Task: estimate the r2SCAN meta-GGA result for CsN<sub>2</sub> [I4/mmm].
Answer: in-plane ρλ product 25.25 10⁻¹⁶ Ω m² and c-axis resistivity scaling figure of merit (ρ<sub>0λ</sub>) 12.34 10⁻¹⁶ Ω m²

Q: What does r2SCAN meta-GGA give for NaNbS<sub>2</sub> [P6<sub>3</sub>/mmc] (-0.5% [0001] uniaxial strain)?
A: The conduction-band effective mass is 0.57 m0.

Task: estimate the DFT-LDA result for zinc-blende ZnS (biaxial ε<sub>∥</sub> = +1.6%, (001) plane).
Answer: mean atomic volume 18.9 A^3/atom
In the lab, unstrained ZnS (F-43m) shows a volume of 19.09 Å³/atom (diffraction).

Q: What does DFT (PBE) give for titanium dichloride (TiCl<sub>2</sub>) [Fm-3m]?
A: The mean atomic volume is 20.4 A^3/atom.

Q: What does DFT (PBEsol) give for HfNiSi [F-43m] (at 4 GPa) (remark: without LO-TO splitting)?
A: The highest Γ-point phonon frequency is 323 cm⁻¹.

Task: estimate the DFT (PBEsol) result for ZrNb<sub>2</sub>C<sub>3</sub> [P-3m1].
Answer: volumetric mass density 7.514 g/cm^3, avg. NN distance r<sub>NN</sub> 2.248 Å, a 3.196 Å, unit-cell parameter c 7.821 Å and avg. NN distance at the Nb site (6 neighbors) 2.238 Å

Q: What does r2SCAN meta-GGA give for cristobalite-type boron arsenate [I-4] (biaxial ε<sub>∥</sub> = +1.5%, (001) plane)?
A: The strain energy is 0.720 meV/atom and the avg. in-plane stress (+ = tension) is 1.056 GPa.

Task: estimate the DFT (PBEsol) result for osmium dioxide (OsO<sub>2</sub>) [P4<sub>2</sub>/mnm].
Answer: ρ<sub>ab</sub> (phonon-limited, 300 K) 29.13 μΩ·cm, c-axis resistivity due to electron-phonon scattering at 300 K 33.76 μΩ·cm, λ<sub>ep</sub> 0.525 and electronic mean free path ℓ at 300 K 6.648 nm
Experimentally, OsO2 (P42/mnm) has a resistivity of 30.7 μΩ cm (295 K) and a resistivity of 60 μΩ cm (300 K).

Q: What does optB88-vdW give for CdZn<sub>2</sub>SSe<sub>2</sub> [I-4m2]?
A: The mean atomic volume is 23.7 A^3/atom.

Q: What does DFT (PBEsol) give for PtCu<sub>3</sub> [Pm-3m] (biaxial ε<sub>∥</sub> = +1.5%, (111) plane)?
A: The calculated bandgap energy is 0.00 eV.
In experiments on unstrained PtCu3 (ordered L1_2, Pm-3m), the band gap is 0 eV (metallic, no gap).

Q: What does MACE-MPA-0 (machine-learned potential) give for TaNb [Pm-3m]?
A: The mean atomic volume is 18.3 A^3/atom.

Q: What does DFT-LDA give for NiCuSn [P3m1]?
A: The mean atomic volume is 14.8 A^3/atom.

Q: What does DFT (PBEsol) give for AgSn3 [I4/mmm]?
A: The mean atomic volume is 23.9 A^3/atom.

Q: What does r2SCAN meta-GGA give for rhombohedral lanthanum aluminum oxide?
A: The mean atomic volume is 10.9 A^3/atom.
As measured, it has a volume of 10.85 Å³/atom (diffraction).

Q: What does GW (G₀W₀@PBE) give for rutile-type silicon dioxide (at 2.5 GPa)?
A: The calculated bandgap energy is 8.09 eV.
Measurements on SiO2 (P42/mnm) at ambient pressure find an optical gap of 8.75 eV (single crystal, 290 K, optical absorption threshold).

Task: estimate the DFT (PBE) result for CsK<sub>3</sub>I<sub>4</sub> [Pm-3m].
Answer: ΔH<sub>f</sub> -1.61 eV per atom